Simulation summary

DFT-r2SCAN predicts that the (10-11) facet of hexagonal Mn2Al5 [P63/mmc] has a surface energy of 1.59 J/m2.
DFT-r2SCAN gives rhombohedral MoBe3 [R-3m] a volume of 9.6 Å³/atom.
DFT-r2SCAN predicts that orthorhombic MnFe5Co6 [Immm] has a density of 8.27 g/cm³, an energy above competing phases of -5 meV/atom, a cohesive energy of 4.81 eV/atom and a states at Fermi level of 0.18 per eV per atom.
the RPA on formation and cohesion (on r2SCAN's orbitals) gives cubic LiMgAs [F-43m] (remark: from grey As) a formation energy by the RPA of -0.89 eV per atom.
DFT-r2SCAN gives tetragonal MnFe2Ga3 [P4/mmm] an energy of formation of -0.13 eV/atom.
DFT-r2SCAN gives MgMnGe [P4/nmm] a largest atomic moment of 3.58 μB, a magnetisation of 0.00 T, a size of the spin polarisation at Fermi level of 0.00 % and a lead of parallel spins over the best other order of -150 meV per magnetic atom. In the lab, it shows an ordered moment of 3.3 μB (for Mn, give or take 0.1, if the moments lie in the basal plane, at 2 K, by neutron diffraction).
r2SCAN+DMFT at 600 K with a fixed double counting gives orthorhombic Co3Ni13 [Amm2] a magnetic ions' share of the states at the poorer edge of the gap by DMFT, taken as 0 if there is no gap or a wide band sets it of 0.00 % and a mean lasting moment of the Co atoms by DMFT of 0.99 μB.
r2SCAN's bands with HSE06's correction to the gap (with spin-orbit coupling) predicts that orthorhombic BaSi2 [Pnma] (temperature: 300, doping: 20) has a calculated band gap with spin-orbit coupling, negative for an overlap of 1.28 eV.